Calculated properties

[r2SCAN] K2CdAu4S4 [Ibam]: pressure dependence ∂νi/∂P of the highest-frequency vibration = 5.5 cm-1/GPa, Grüneisen parameter of the highest-frequency mode = 0.49, min. Grüneisen γ (modes ≥ 50 cm-1) = -0.3, volumetric elastic modulus = 31 GPa
[r2SCAN] B20 CoGe [P2_13, No. 198]: pressure dependence ∂νi/∂P of the highest-frequency vibration = 2.6 cm-1/GPa, Grüneisen parameter of the highest-frequency mode = 1.33, min. Grüneisen γ (modes ≥ 50 cm-1) = 0.79, volumetric elastic modulus = 153 GPa
[r2SCAN] BBaF3O [P2_1/c, No. 14]: pressure dependence ∂νi/∂P of the highest-frequency vibration = 0.7 cm-1/GPa, Grüneisen parameter of the highest-frequency mode = 0.03, min. Grüneisen γ (modes ≥ 50 cm-1) = -0.13, volumetric elastic modulus = 46 GPa
[r2SCAN] B-type Sc2O3 [C2/m]: pressure dependence ∂νi/∂P of the highest-frequency vibration = 4.1 cm-1/GPa, Grüneisen parameter of the highest-frequency mode = 1.13, min. Grüneisen γ (modes ≥ 50 cm-1) = -0.3, volumetric elastic modulus = 188 GPa [experiment: Sc2O3 (Ia-3): bulk modulus = 189 GPa (powder, equation of state)]
[r2SCAN+rVV10] As2Ba2Zn [Ibam, No. 72]: pressure dependence ∂νi/∂P of the highest-frequency vibration = 6.5 cm-1/GPa, Grüneisen parameter of the highest-frequency mode = 1.44, min. Grüneisen γ (modes ≥ 50 cm-1) = 0.2, volumetric elastic modulus = 43 GPa
[r2SCAN] Ag4Ho3Sn4 [Immm, No. 71]: pressure dependence ∂νi/∂P of the highest-frequency vibration = 4.5 cm-1/GPa, Grüneisen parameter of the highest-frequency mode = 1.99, min. Grüneisen γ (modes ≥ 50 cm-1) = 1.7, volumetric elastic modulus = 84 GPa
[r2SCAN] Sr6SnO8 [Fm-3m]: pressure dependence ∂νi/∂P of the highest-frequency vibration = 3.6 cm-1/GPa, Grüneisen parameter of the highest-frequency mode = 0.66, min. Grüneisen γ (modes ≥ 50 cm-1) = 0.3, volumetric elastic modulus = 92 GPa
[r2SCAN+rVV10] S2Sn [R-3m, No. 166]: pressure dependence ∂νi/∂P of the highest-frequency vibration = 3.9 cm-1/GPa, Grüneisen parameter of the highest-frequency mode = 0.27, min. Grüneisen γ (modes ≥ 50 cm-1) = 0.09, volumetric elastic modulus = 25 GPa [experiment: S2Sn (P-3m1): bulk modulus = 27.9 GPa]
[r2SCAN] La3Ga [Pm-3m]: pressure dependence ∂νi/∂P of the highest-frequency vibration = 0.2 cm-1/GPa, Grüneisen parameter of the highest-frequency mode = 0.10, min. Grüneisen γ (modes ≥ 50 cm-1) = 0.1, volumetric elastic modulus = 41 GPa
[r2SCAN+U] Cr2MnNiO6 [R3, No. 146]: pressure dependence ∂νi/∂P of the highest-frequency vibration = 4.3 cm-1/GPa, Grüneisen parameter of the highest-frequency mode = 1.45, min. Grüneisen γ (modes ≥ 50 cm-1) = 0.71, volumetric elastic modulus = 224 GPa
[r2SCAN] Sc5Hf3N8 [R-3m]: pressure dependence ∂νi/∂P of the highest-frequency vibration = 3.5 cm-1/GPa, Grüneisen parameter of the highest-frequency mode = 1.33, min. Grüneisen γ (modes ≥ 50 cm-1) = 1.21, volumetric elastic modulus = 236 GPa
[r2SCAN] Ba3O9Pt2Zr [P6_3/mmc, No. 194]: pressure dependence ∂νi/∂P of the highest-frequency vibration = 8.7 cm-1/GPa, Grüneisen parameter of the highest-frequency mode = 1.48, min. Grüneisen γ (modes ≥ 50 cm-1) = -0.3, volumetric elastic modulus = 138 GPa
[r2SCAN+rVV10] ordered CdTe0.5Se0.5 [P-4m2, No. 115]: pressure dependence ∂νi/∂P of the highest-frequency vibration = 7.6 cm-1/GPa, Grüneisen parameter of the highest-frequency mode = 2.14, min. Grüneisen γ (modes ≥ 50 cm-1) = 1.2, volumetric elastic modulus = 48 GPa
[r2SCAN] GaPSZn [R3m, No. 160]: pressure dependence ∂νi/∂P of the highest-frequency vibration = 5.8 cm-1/GPa, Grüneisen parameter of the highest-frequency mode = 1.26, min. Grüneisen γ (modes ≥ 50 cm-1) = -0.9, volumetric elastic modulus = 82 GPa
[r2SCAN] Li5Sn2 [R-3m]: pressure dependence ∂νi/∂P of the highest-frequency vibration = 13.0 cm-1/GPa, Grüneisen parameter of the highest-frequency mode = 1.09, min. Grüneisen γ (modes ≥ 50 cm-1) = 0.9, volumetric elastic modulus = 31 GPa
[r2SCAN] MgZn7Se8 [F-43m]: pressure dependence ∂νi/∂P of the highest-frequency vibration = 7.5 cm-1/GPa, Grüneisen parameter of the highest-frequency mode = 1.51, min. Grüneisen γ (modes ≥ 50 cm-1) = -1.5, volumetric elastic modulus = 63 GPa
[r2SCAN+rVV10] monoclinic S3Ta [P2_1/m, No. 11]: pressure dependence ∂νi/∂P of the highest-frequency vibration = -4.0 cm-1/GPa, Grüneisen parameter of the highest-frequency mode = -0.31, min. Grüneisen γ (modes ≥ 50 cm-1) = -0.47, volumetric elastic modulus = 41 GPa
[r2SCAN+rVV10] HfS2 [P63/mmc]: pressure dependence ∂νi/∂P of the highest-frequency vibration = 8.0 cm-1/GPa, Grüneisen parameter of the highest-frequency mode = 0.53, min. Grüneisen γ (modes ≥ 50 cm-1) = 0.13, volumetric elastic modulus = 22 GPa [experiment: HfS2 (P-3m1): bulk modulus = 31.9 GPa]
[r2SCAN] wurtzite-stannite Cu2HgSe4Si: pressure dependence ∂νi/∂P of the highest-frequency vibration = 6.8 cm-1/GPa, Grüneisen parameter of the highest-frequency mode = 1.08, min. Grüneisen γ (modes ≥ 50 cm-1) = 0.0, volumetric elastic modulus = 65 GPa
[r2SCAN] ordered Mg0.75Zn0.25O [Cm, No. 8]: pressure dependence ∂νi/∂P of the highest-frequency vibration = 5.3 cm-1/GPa, Grüneisen parameter of the highest-frequency mode = 1.23, min. Grüneisen γ (modes ≥ 50 cm-1) = -1.0, volumetric elastic modulus = 128 GPa
[r2SCAN] HfO4Sr2 [P4_2/ncm, No. 138]: pressure dependence ∂νi/∂P of the highest-frequency vibration = 8.9 cm-1/GPa, Grüneisen parameter of the highest-frequency mode = 1.41, min. Grüneisen γ (modes ≥ 50 cm-1) = -0.2, volumetric elastic modulus = 130 GPa
[r2SCAN+rVV10] K2AuSb [Cmcm]: pressure dependence ∂νi/∂P of the highest-frequency vibration = 6.4 cm-1/GPa, Grüneisen parameter of the highest-frequency mode = 0.70, min. Grüneisen γ (modes ≥ 50 cm-1) = -0.2, volumetric elastic modulus = 20 GPa
[r2SCAN] ordered Hg0.5Cd0.25Zn0.25S [I-42m, No. 121]: pressure dependence ∂νi/∂P of the highest-frequency vibration = 7.0 cm-1/GPa, Grüneisen parameter of the highest-frequency mode = 1.50, min. Grüneisen γ (modes ≥ 50 cm-1) = -0.5, volumetric elastic modulus = 64 GPa
[r2SCAN] SrZrF6 [Cmme]: pressure dependence ∂νi/∂P of the highest-frequency vibration = 6.0 cm-1/GPa, Grüneisen parameter of the highest-frequency mode = 0.91, min. Grüneisen γ (modes ≥ 50 cm-1) = -7.4, volumetric elastic modulus = 87 GPa